Calculated properties

| Formula | Space group | Case | experiment | Functional | Remark | Result |
|---|---|---|---|---|---|---|
| MoSi2-type Au₂Al | - | - | - | r2SCAN meta-GGA | - | frequency of the lowest Γ-point optical mode (negative values denote imaginary frequencies) 86.28 cm^-1 |
| BeCd₃Se₂Te₂ | P3m1 | - | - | AM05 | doubtful | frequency of the lowest Γ-point optical mode (negative values denote imaginary frequencies) 24.06 cm^-1 |
| ST12 Ge | - | uniaxial [110] strain of +1.2% | - | GFN1-xTB (tight binding) | - | frequency of the lowest Γ-point optical mode (negative values denote imaginary frequencies) 53.04 cm^-1 |
| LiSbF₆ | R3̄ | - | - | DFT (PBEsol) | - | frequency of the lowest Γ-point optical mode (negative values denote imaginary frequencies) 87.32 cm^-1; direction-averaged optical dielectric constant 2.076; static refractive index n(0) averaged over directions 1.441; birefringence n∥ − n⊥ relative to the optic axis 0.001 |
| MnCoNi6 | Pmm2 | - | - | MACE-MPA-0 (machine-learned potential) | - | frequency of the lowest Γ-point optical mode (negative values denote imaginary frequencies) 126.8 cm^-1 |
| BaBrI | F4̄3m | under 2 GPa | - | r2SCAN meta-GGA | - | frequency of the lowest Γ-point optical mode (negative values denote imaginary frequencies) 93.40 cm^-1 |
| AuIn | P4/mmm | - | - | MACE-MPA-0 (machine-learned potential) | - | frequency of the lowest Γ-point optical mode (negative values denote imaginary frequencies) 49.84 cm^-1 |
| GeSi2 | I-4m2 | +1% uniaxial strain along [001] | - | Tersoff (force field) | - | frequency of the lowest Γ-point optical mode (negative values denote imaginary frequencies) 150.4 cm^-1 |
| Bi₂O₂Se | I4/mmm | - | - | MACE-MPA-0 (machine-learned potential) | - | frequency of the lowest Γ-point optical mode (negative values denote imaginary frequencies) 26.76 cm^-1 |
| Zn2SSe | P-4m2 | - | - | DFT-LDA | - | frequency of the lowest Γ-point optical mode (negative values denote imaginary frequencies) 80.39 cm^-1 |
| HfZrTi2N4 | Pmmm | +1.6% biaxial strain in the (010) plane, other dimensions held | - | DFT (PBEsol) | - | frequency of the lowest Γ-point optical mode (negative values denote imaginary frequencies) 80.51 cm^-1 |
| KBiNb₂O₆ | I4̄2m | - | - | SevenNet-0 (machine-learned potential) | - | frequency of the lowest Γ-point optical mode (negative values denote imaginary frequencies) -81.52 cm^-1 |
| InN | - | +3% biaxial (0001) strain at constant perpendicular cell length | - | MACE-MPA-0 (machine-learned potential) | - | frequency of the lowest Γ-point optical mode (negative values denote imaginary frequencies) 93.49 cm^-1 |
| Mg₄ZrTiO₈ | C2/m | - | - | MACE-MPA-0+D3(BJ) (machine-learned potential) | - | frequency of the lowest Γ-point optical mode (negative values denote imaginary frequencies) 60.16 cm^-1 |
| PtPdZn₂ | Pmmm | - | - | DFT (PBEsol) | - | frequency of the lowest Γ-point optical mode (negative values denote imaginary frequencies) 95.53 cm^-1 |
| TaAs | P-6m2 | +3% biaxial strain in the (0001) plane | - | DFT (PBE) | - | frequency of the lowest Γ-point optical mode (negative values denote imaginary frequencies) 229.6 cm^-1 |
| Hg₂ZnS₃ | P3m1 | in the Cd₂ZnS₃ lattice | - | DFT (PBE) | - | frequency of the lowest Γ-point optical mode (negative values denote imaginary frequencies) 19.92 cm^-1 |
| In2AlGaP3As | Cm | - | - | r2SCAN meta-GGA | - | frequency of the lowest Γ-point optical mode (negative values denote imaginary frequencies) 53.13 cm^-1 |
| WMnO₄ | Cmmm | - | - | DFT (PBE) | - | frequency of the lowest Γ-point optical mode (negative values denote imaginary frequencies) 101.6 cm^-1 |
| Cd2SSe | P-4m2 | - | - | LAK | - | frequency of the lowest Γ-point optical mode (negative values denote imaginary frequencies) 71.91 cm^-1 |
| ScPO4 | I-4 | on the lattice of AlPO4 | - | PBE+D3(BJ)-ATM | - | frequency of the lowest Γ-point optical mode (negative values denote imaginary frequencies) 107.1 cm^-1 |
| Ca2AuAs | Fm-3m | +1.5% biaxial strain in the (110) plane | - | CHGNet 0.3.0 (machine-learned potential) | - | frequency of the lowest Γ-point optical mode (negative values denote imaginary frequencies) 17.07 cm^-1 |
| Se | P3₁21 | - | - | PBE+D3(BJ) | - | frequency of the lowest Γ-point optical mode (negative values denote imaginary frequencies) 126.8 cm^-1 |
| 2H-WS₂ | P6₃/mmc | - | - | optB88-vdW | - | frequency of the lowest Γ-point optical mode (negative values denote imaginary frequencies) 29.34 cm^-1 |
| Si₂CGe | P3m1 | uniaxial [0001] strain of -3.6% | - | PET-OMat-S (machine-learned potential) | - | frequency of the lowest Γ-point optical mode (negative values denote imaginary frequencies) 101.2 cm^-1 |
| RuIr | P4/mmm | shear strain of +1.5% between the [001] and [110] directions | - | DFT (PBEsol) | - | frequency of the lowest Γ-point optical mode (negative values denote imaginary frequencies) 149.8 cm^-1 |
| Ru₄GeSn | P6̄ | - | - | PET-OMat-S (machine-learned potential) | - | frequency of the lowest Γ-point optical mode (negative values denote imaginary frequencies) -49.65 cm^-1 |
| zinc-blende ZnS | F-43m | +1.5% shear strain between [001] and [110] | unstrained ZnS (F-43m): refractive index 2.37 (at 589 nm); unstrained ZnS (zincblende, F-43m): electronic permittivity 5.07 | DFT (PBEsol) | - | frequency of the lowest Γ-point optical mode (negative values denote imaginary frequencies) 278.8 cm^-1; direction-averaged optical dielectric constant 6.065; static refractive index n(0) averaged over directions 2.463 |
| Ti2Ir3Pt3B2 | P4mm | - | - | MACE-MPA-0 (machine-learned potential) | - | frequency of the lowest Γ-point optical mode (negative values denote imaginary frequencies) -66.89 cm^-1 |
| Cd₂STe | P3m1 | +3% biaxial (0001) strain at constant perpendicular cell length | - | DFT (PBEsol) | - | frequency of the lowest Γ-point optical mode (negative values denote imaginary frequencies) 35.63 cm^-1 |
| MgSc₄P₄O | P4̄3m | - | - | MACE-MPA-0 (machine-learned potential) | - | frequency of the lowest Γ-point optical mode (negative values denote imaginary frequencies) -36.67 cm^-1 |
| CoCu | P6̄m2 | - | - | SevenNet-0 (machine-learned potential) | - | frequency of the lowest Γ-point optical mode (negative values denote imaginary frequencies) 105.9 cm^-1 |